r2SCAN meta-GGA predicts that ZrTaN2 in No. 164 has a DOS near E_F (about ±0.2 eV) of 0.387 states/eV per atom and an average Fermi velocity of 5.148 10⁵ m/s. DFT-LDA gives Na2CaPbBr6 in R3 (remark: doubtful) a m_h* (harmonic average over directions) of 2.076 mₑ. MS2 gives Ga4Bi3Sb in No. 215 a computed E_gap of 0.00 eV. PET-OMat-S (machine-learned potential) predicts that TiNbNi2Zn2 in No. 164 (uniaxially strained by +1% along [1-100]) (remark: without LO-TO splitting) has a highest-frequency Γ mode without LO–TO splitting of 314 cm⁻¹. optPBE-vdW gives L10 NiFe in No. 123 (uniaxially strained by -1.5% along [100]) a total magnetic moment per atom of 1.61 μ_B/atom. Measurements on unstrained Fe0.5Ni0.5 (alloy, Fm-3m) find a saturation moment per atom of 1.65 μB (magnetisation). DFT (PBEsol) predicts that RbTaSCl4 in No. 5 ((010) biaxial strain, ε = +1%) has a computed E_gap of 2.31 eV. DFT (PBEsol) predicts that HfTi5Mo2Ga4 in No. 12 has a DOS near E_F (about ±0.4 eV) of 0.587 states/eV per atom. DFT-LDA predicts that NiCuS2 in No. 115 has an elastic stiffness coefficient c33 of 50.44 GPa, an elastic stiffness coefficient c44 of 11.49 GPa, a frequency of the highest optical mode at Γ in the computed cell of 341.4 cm⁻¹ and a VRH Poisson's ratio of 0.302. r2SCAN meta-GGA gives Sr4ZnAl in No. 123 (lattice parameters set to Ca4ZnAl values) an average nearest-neighbor distance of 3.197 Å and a mean first-shell distance at the Sr site of 3.533 Å. PET-OMat-S (machine-learned potential) predicts that Ni6InSb in No. 187 has a lowest Γ-point phonon frequency excluding acoustic modes (imaginary reported as negative) of 87.09 cm⁻¹. r2SCAN meta-GGA gives MnCdCl2 in No. 12 a Hill shear modulus of 5.69 GPa, a Hill Young's modulus E_H of 14.55 GPa, a frequency of the highest optical mode at Γ in the computed cell of 265.1 cm⁻¹, a maximum atom-resolved spin moment of 4.540 μ_B, a VRH Poisson's ratio of 0.279 and a polycrystalline longitudinal sound velocity of 2.261 km/s. MS0 gives Ag2PbCl4 in No. 12 a ΔH_f of -0.74 eV atom⁻¹. DFT (PBEsol) gives TaNbMoNi in No. 216 (remark: without LO-TO splitting) a highest-frequency Γ mode without LO–TO splitting of 226 cm⁻¹. rVV10 gives sodium hexachlorozirconate in No. 148 (remark: doubtful) a m_e* of 3.32 mₑ. r2SCAN meta-GGA gives CsGeO6I in No. 149 (lattice parameters set to RbGeO6I values) an average nearest-neighbor distance of 2.000 Å and a mean bond length between the Cs site and its 6 nearest neighbours of 2.895 Å. HISS gives Pd4Pt2Ge3 in No. 38 a DOS near E_F (about ±0.4 eV) of 0.158 states/eV per atom. PET-MAD-S 1.6 (machine-learned potential) gives silver indium telluride in No. 160 a compression modulus of 37 GPa. Experimentally, AgInTe2 (I-42d) has a bulk modulus of 34.01 GPa (powder). MACE-MPA-0 (machine-learned potential) predicts that CdZn3Se3Te in No. 8 (uniaxially strained by +3% along [001]) (remark: without LO-TO splitting) has a highest-frequency Γ mode without LO–TO splitting of 183 cm⁻¹. DFT (PBEsol) predicts that Ba2Cl5 in No. 72 has a θ_D^el of 231.6 K. mBEEF gives GaAlB2N4 in No. 160 ((0001) biaxial strain, ε = +2%) a total energy per atom referenced to zero strain of 11.10 meV/atom and a mean in-plane stress σ_∥ (positive = tensile) of 11.59 GPa. DFT-LDA predicts that Hg2CdSeTe2 in No. 8 (remark: doubtful: it includes the strain energy of another functional's geometry) has a ΔH_f of -0.22 eV atom⁻¹. WC gives TiFeCoSi in F-43m (+0.75% biaxial strain in the (001) plane) a total magnetic moment per atom of 0.25 μ_B/atom. Experiment gives unstrained TiFeCoSi (F-43m) a saturation moment per atom of 0.3108 μB (magnetometry). rev-vdW-DF2 gives La2PtCu3 in No. 25 a DOS near E_F (about ±0.4 eV) of 0.638 states/eV per atom. vdW-DF3-opt2 predicts that CsRbMg2Sb2 in No. 99 has a computed direct band gap of 1.003 eV.